DFT results

Task: estimate the PBEsol+D3(BJ) result for wurtzite CdS (P63mc).
Answer: volume per atom 23.9 Å3/atom
In experiments on it, the volume is 25.12 Å³/atom (diffraction).

Q: What does SCAN give for linzhiite (FeSi2)?
A: The volume per atom is 12.1 Å3/atom.
When FeSi2 (P4/mmm) is measured, the volume is 12.47 Å³/atom (diffraction).

Task: estimate the PBEsol result for Mg2CoRhGa3 (Cm) (1:1 superlattice).
Answer: volume per atom 15.8 Å3/atom

Q: What does PBEsol give for PuIr3B2 (P6/mmm)?
A: The volume per atom is 13.2 Å3/atom.

Q: What does LDA give for CaSn2S3 (P-3m1)?
A: The volume per atom is 23.0 Å3/atom.

Task: estimate the PBEsol result for MoAl5 (P6322).
Answer: volume per atom 15.1 Å3/atom
In the lab, MoAl5 (P6322) shows a volume of 15.43 Å³/atom (diffraction).

Task: estimate the HSE06 result for TiGeO4 (P21) (2:2 superlattice).
Answer: volume per atom 19.8 Å3/atom

Task: estimate the MACE-MPA-0 (machine-learned potential) result for PtAuAg2 (R3m).
Answer: volume per atom 17.2 Å3/atom

Q: What does HSE06 give for Pt2Pd2Ni2AlGa (Pmmm) (1:1 superlattice) (remark: doubtful)?
A: The volume per atom is 13.9 Å3/atom.

Q: What does r2SCAN+rVV10 give for SnZnTeSe (P3m1)?
A: The volume per atom is 30.4 Å3/atom.

Q: What does PET-OMat-S (machine-learned potential) give for La2Ni2Au (Cmmm)?
A: The volume per atom is 21.7 Å3/atom.

Task: estimate the r2SCAN+rVV10 result for VCoNiSi3 (R3m).
Answer: volume per atom 12.9 Å3/atom

Q: What does r²SCAN give for IrRuO4 (P21) (2:2 superlattice)?
A: The volume per atom is 9.6 Å3/atom.

Task: estimate the r²SCAN result for TaMoIr4Co2 (C2) (2 + 2 superlattice).
Answer: volume per atom 13.8 Å3/atom

Q: What does PBEsol give for Sr2VO3 (P-3m1) (remark: not the ground state)?
A: The volume per atom is 13.8 Å3/atom.

Task: estimate the PBEsol result for PtGeO (Pca21).
Answer: volume per atom 13.7 Å3/atom